Calculated properties

- TiMoGe4(110) (space group No. 22), 8.5 Å thick film: HSE06 ionization potential 4.3 eV
- ZrSnS3Se (space group No. 8), atomically thin sheet, number of layers: 2: r2SCAN+D3(BJ) (remark: doubtful) ionization potential 6.6 eV
- LaTlSeTe (space group R3m), (11-20) surface, 8.9 Å film: r2SCAN ionization potential 4.6 eV
- lanthanum platinum bismuthide(11-20) (space group No. 186), 4.7 Å thick film: HSE06 ionization potential 4.1 eV
- CaTlI3 (space group No. 11), atomically thin sheet, number of layers: 4: r2SCAN+rVV10 ionization potential 6.1 eV
- CdZn2Se3 (space group P31m), (10-10) surface, 6.1 Å film: HSE12s+SOC ionization potential 6.3 eV
- Al2Te5 (space group C2/m), sheet, 1 layer: LDA ionization potential 5.1 eV
- HgZn4Te5(100) (space group No. 119), 8.7 Å thick film: r2SCAN ionization potential 5.3 eV
- Li2MnTeO6(100) (space group No. 5), 9.5 Å thick film: HSE06 ionization potential 8.0 eV
- wurtzite-stannite Ag2ZnGeS4(010), 13.9 Å thick film: r2SCAN ionization potential 5.5 eV
- Cs2InCrI6(110) (space group No. 225), 8.3 Å thick film: PBEsol (remark: not the ground state) ionization potential 5.6 eV
- BaMgPF (space group P4/nmm), (100) surface, 8.6 Å film: r2SCAN+D4+SOC ionization potential 3.8 eV
- ZnWN2(11-20) (space group No. 194), 5.8 Å thick film: r2SCAN+SOC ionization potential 3.9 eV
- In3Ga3STe5, sheet: PBEsol (remark: doubtful) ionization potential 5.1 eV
- MgV2Cl6 (space group No. 12), atomically thin sheet, thickness 1 layer: HSE06+D3(BJ) (remark: not the ground state) ionization potential 6.4 eV
- zirconium disulfide (space group No. 166), atomically thin sheet, number of layers: 4: vdW-DF3-opt1 ionization potential 6.5 eV [measured: ZrS2 (P-3m1): ionisation energy 6.9 eV (single crystal, (001) face, photoemission threshold)]
- Cd2HgTe3(100) (space group No. 31), 4.6 Å thick film: GAM ionization potential 5.2 eV
- Na3Tl2Br5(100) (space group No. 12), 12.6 Å thick film: PBEsol ionization potential 6.1 eV
- beta-TaNO (space group P21/c), (100) surface, 9.8 Å film: PBEsol ionization potential 6.9 eV
- Cs2PdS2(010) (space group No. 71), 18.4 Å thick film: HSE06 ionization potential 4.3 eV
- Rb2PdCl3I (space group Amm2), (110) surface, 8.2 Å film: sX-LDA ionization potential 6.2 eV
- RuNbO4 (space group I41md), (110) surface, 9.6 Å film: HSE06 ionization potential 7.2 eV
- MgAs2O6(11-20) (space group No. 162), 9.6 Å thick film: SCAN+rVV10 ionization potential 8.0 eV
- Mn2CoO6 (space group No. 12), atomically thin sheet, thickness 1 layer: HSEsol (remark: not the ground state) ionization potential 9.7 eV